Calculated properties

an intermetallic ThZn4(001) slab [I4/mmm] (terminated by half a layer of Zn over 2 Zn) was studied in r2SCAN, where its work function φ equals 4.23 eV. Within r2SCAN, the (0001) surface of SrCa2LaAu4 [R-3m] (ending in Sr over Au) is found to have a work function φ of 2.42 eV. Within r2SCAN, the (100) surface of Pd2Si [Pnma] (ending in Pd over Pd and 2 Si) is found to have a work function φ of 4.72 eV. As measured, Pd2Si (P-62m) has a work function of 5.1 eV (approximate mid-value of reported values). The (100) facet of lanthanum nickel silicide (La3Ni3Si7) [Amm2] (terminated by La2NiSi3 over LaNi2Si4) was studied in r2SCAN, where its work function φ equals 3.31 eV. a cobalt triphosphide skutterudite(211) slab (terminated by P over 2 Co) was studied in r2SCAN, where its work function φ equals 4.67 eV. Within r2SCAN, the (310) surface of Ti3Co5B2 [P4/mbm] (ending in Ti over Ti and CoB) is found to have a work function φ of 4.49 eV. Within r2SCAN, a Ti5GeSb2(110) slab [I4/mcm] (terminated by 2 Ti over Sb) is found to have a work function φ of 3.87 eV. The (111) facet of tantalum chromium carbide (Ta3Cr3C) [Fd-3m] (terminated by 3 Cr over 3 Ta) was studied in r2SCAN, where its work function φ equals 4.46 eV. an intermetallic CoPd2Pt(101) slab [P4mm] (terminated by Pd over Pt) was studied in r2SCAN, where its work function φ equals 4.91 eV. The (210) facet of scandium manganese rhodium boride (Sc2MnRh5B2) [P4/mbm] (terminated by ScRh2 (out of Sc2MnRh3) over Sc) was studied in r2SCAN, where its work function φ equals 4.16 eV. The (001) facet of scandium oxide (Sc4O) [Cmce] (terminated by half a layer of O over Sc) was studied in r2SCAN, where its work function φ equals 3.72 eV. an orthorhombic iridium monosilicide(001) slab (terminated by Si over Ir) was studied in r2SCAN, where its work function φ equals 4.83 eV. Measurements on IrSi (Pnma) find a work function of 5.08 eV (photoemission in UHV). Within r2SCAN, an intermetallic Sr3Ga4(011) slab [Immm] (terminated by Sr over Sr and Ga) is found to have a work function φ of 2.46 eV. a BiFeOTe2(010) slab [P1] (terminated by Te over Te and 2 Fe) was studied in r2SCAN, where its work function φ equals 4.88 eV. Within r2SCAN, the (001) facet of lanthanum nickel gallium antimonide (La2Ni4GaSb3) [P-4m2] (terminated by half a layer of La over Sb) is found to have a work function φ of 2.73 eV. Within r2SCAN, the (100) surface of LaInO [P4/nmm] (ending in half a plane of LaInO over LaInO) is found to have a work function φ of 2.66 eV.